{"formula": "CoMg5O6 (cobalt magnesium oxide)", "sg": "P3m1", "xc": "rigid-ion Morse (force field)", "bulk modulus [GPa]": 117}
{"formula": "BiAsSeTe2", "sg": "R3m", "xc": "PBE+D3(BJ)", "bulk modulus [GPa]": 42}
{"formula": "Cd4SSe2Te", "sg": "Pmm2", "xc": "PET-OMAD-S+D3(BJ) (machine-learned potential)", "bulk modulus [GPa]": 55}
{"formula": "hexagonal-diamond Ge", "sg": "P63/mmc", "xc": "SevenNet-l3i5 (machine-learned potential)", "bulk modulus [GPa]": 56, "experimental value": "Ge (diamond, Fd-3m): bulk modulus = 76 GPa"}
{"formula": "TaP", "sg": "Fm-3m", "xc": "PET-OMat-S (machine-learned potential)", "bulk modulus [GPa]": 180, "experimental value": "TaP (I41md): bulk modulus = 225 GPa (synchrotron XRD in a diamond anvil cell)"}
{"formula": "Ga3PAs2", "sg": "P3m1", "xc": "PBEsol+D3(BJ)", "bulk modulus [GPa]": 77}
{"formula": "PtSSe", "sg": "Cm", "xc": "rVV10", "bulk modulus [GPa]": 53}
{"formula": "TiVMoSi6 (titanium vanadium molybdenum silicide)", "sg": "P2", "xc": "PET-MAD-S 1.6 (machine-learned potential)", "bulk modulus [GPa]": 170}